| formula | symmetry | functional | remark | result | measured |
|---|---|---|---|---|---|
| spinel Sn3N4 | Fd-3m | DFT-r2SCAN | - | unit-cell parameter a 9.042 Å | a = 9.037 Å (powder, neutron diffraction) |
| rock-salt RbI | - | DFT-PBE | - | calculated minimum vertical gap between the valence and conduction bands 3.78 eV | band gap = 6.2 eV (at an uncertain temperature) |
| Ni2MnGa | Fm-3m | optB86b-vdW | - | enthalpy of formation -0.28 eV atom⁻¹ | formation enthalpy = -119.2 kJ/mol, or -0.3089 eV/atom (298 K, direct reaction calorimetry) |
| AlTa2C MAX phase | No. 194 | BEEF-vdW | - | effective isotropic shear modulus μ 125 GPa; aggregate Young's modulus 309 GPa; aggregate Poisson's ratio 0.239; C11 342 GPa; C12 119 GPa; C13 129 GPa | shear modulus = 121 GPa (211 MAX phase), Young's modulus = 292 GPa (211 MAX phase), Poisson's ratio = 0.2 (211 MAX phase) |
| orthoferrite FeSmO3 | No. 62 | r²SCAN+rVV10 | - | unit-cell parameter a 5.606 Å; length of lattice vector b 7.668 Å; c-axis length 5.354 Å | a = 5.599 Å (301 K, synchrotron powder XRD, on the paper's own axes) |
| eulytite (Bi4Si3O12) | - | PBE0 | - | unit-cell parameter a 10.352 Å | a = 10.278 Å (diffraction) |
| dreyerite (VBiO4) | - | HSEsol | - | V/N 13.9 Å^3/atom | volume = 14.63 Å³/atom (diffraction) |
| calcite-type CoCO3 | - | optB86b-vdW | - | unit-cell parameter a 4.658 Å; c-axis length 14.723 Å | a = 4.658, c = 14.958 Å (calcite type (cobalticalcite), 299 K, X-ray diffraction) |
| chalcopyrite CuGaS2 | I-42d | BEEF-vdW | without LO-TO splitting | highest phonon wavenumber at q = 0 (without LO–TO splitting) 333 cm^-1 | highest zone-centre phonon = 372 cm⁻¹ (chalcopyrite, Raman spectroscopy) |
| trigonal In2Zn3S6 | No. 156 | revTPSS | - | unit-cell parameter a 3.883 Å; c-axis length 18.249 Å | a = 3.87, c = 18.9 Å (X-ray diffraction) |
| cubic KB6 | No. 221 | AM05 | - | V/N 10.6 Å^3/atom | - |
| monoclinic SnGeS3 | No. 14 | DFT-PBEsol | - | V/N 23.9 Å^3/atom | volume = 24.47 Å³/atom (diffraction) |